Computed values

[TASK] Li₂ZnCl₄ (lithium zinc chloride) (space group I-42m, tetragonal): calculated bandgap = 7.31 eV
[Boltzmann equation in PET-MAD, on a structure that the potential relaxed and DFT didn't] ScMgBO₄ (space group P2₁/m, monoclinic), temperature: 300: directionally averaged lattice contribution to the thermal conductivity at 300 K (MLFF + BTE) = 5.62 W m⁻¹ K⁻¹, highest principal lattice thermal conductivity at 300 K from the Peierls–Boltzmann equation with a machine-learned force field = 6.65 W m⁻¹ K⁻¹, MLIP-BTE phonon thermal conductivity at 300 K, minimised over all directions = 3.59 W m⁻¹ K⁻¹, ratio of maximum to minimum directional lattice thermal conductivity at 300 K from the Boltzmann transport equation with a machine learning interatomic potential = 1.85, Tr(κ_L)/3 of the isotope-pure crystal at 300 K from the phonon Boltzmann equation with an ML interatomic potential = 5.71 W m⁻¹ K⁻¹, avg. phonon linewidth/frequency (300 K, BTE, ML potential) = 2.6 %
[HSE06] InAlTe₃ (indium aluminum telluride) (space group Cc, monoclinic): calculated E_g^dir = 1.81 eV, bandgap calculated with spin–orbit coupling (SOC) = 1.43 eV
[r²SCAN+rVV10] SrAuO₂ (strontium gold oxide) (space group P4/mmm, tetragonal): minimum plasma frequency over polarization directions = 0.67 eV, planar-surface α_s = 46 %, plasmonic figure of merit −ε′/ε″ at 633 nm = 1.59, 633 nm reflectivity = 62 %
[r2SCAN] KTaW₂O₉ (potassium tantalum tungsten oxide) (space group C2, monoclinic): net spin moment = 0.00 μB/atom
[r2SCAN] AuBaLiSbAs (space group P4/nmm, tetragonal): E_form = -0.84 eV atom⁻¹
[r2SCAN] Pt₄Sr₄GeP₃ (space group P2₁, monoclinic): E_form = -1.19 eV atom⁻¹
[r²SCAN+rVV10] Sr₂ZnSb₂ (strontium zinc antimonide) (space group P-6m2, hexagonal): E_form = -0.86 eV atom⁻¹
[HSE06] SrPdCl₆ (strontium palladium chloride) (space group F-43m, cubic): calculated E_g^dir = 1.95 eV
[r2SCAN] AlSe (aluminum selenide) (space group Pnnm, orthorhombic): volume per atom = 26.7 Å³/atom
[r2SCAN] CuZrTe₂ (copper zirconium telluride) (space group P-3m1, trigonal): mass density = 7.27 g/cm3, energy relative to competing phases = 206 meV per atom, crystal binding energy relative to isolated atoms = 4.12 eV atom⁻¹, electronic density of states at the Fermi level N(E_F) = 0.50 per eV per atom
[r²SCAN+U, harmonic] layered CoLiO₂, element: Li: lowest q = 0 optical phonon wavenumber at the r2SCAN+U level (negative for an unstable mode) = 249 1/cm, highest Γ-point phonon frequency without LO-TO splitting (r2SCAN+U) = 616 1/cm, wavenumber of the softest cell-doubling mode from r²SCAN+U (negative when imaginary) = 88 1/cm, r2SCAN+U most negative phonon frequency (0 if no imaginary modes) = 0 1/cm, maximum phonon frequency ω_max calculated with r²SCAN+U = 712 1/cm, centroid of the r2SCAN+U phonon DOS = 434 1/cm [experiment: highest zone-centre phonon = 595 cm⁻¹ (rhombohedral layered, Raman spectroscopy)]
[HSE06] TlVO₅Se (space group Pna2₁, orthorhombic): calculated E_g^dir = 3.54 eV
[r2SCAN] rock salt YS (space group Fm-3m, cubic): volume per atom = 21.1 Å³/atom [experiment: volume = 20.65 Å³/atom (diffraction)]
[r2SCAN] Li₂PtP (lithium platinum phosphide) (space group R3m, rhombohedral): bandwidth of hyperbolic dispersion = 0.81 eV, chroma √(a*² + b*²) = 14, lightness index L* = 75, CIELAB red–green component = 3, b* = 13, minimum plasma frequency over polarization directions = 1.37 eV
[r2SCAN] Li₂ZnIn₂ intermetallic (space group P4/m, tetragonal): E_form = -0.21 eV atom⁻¹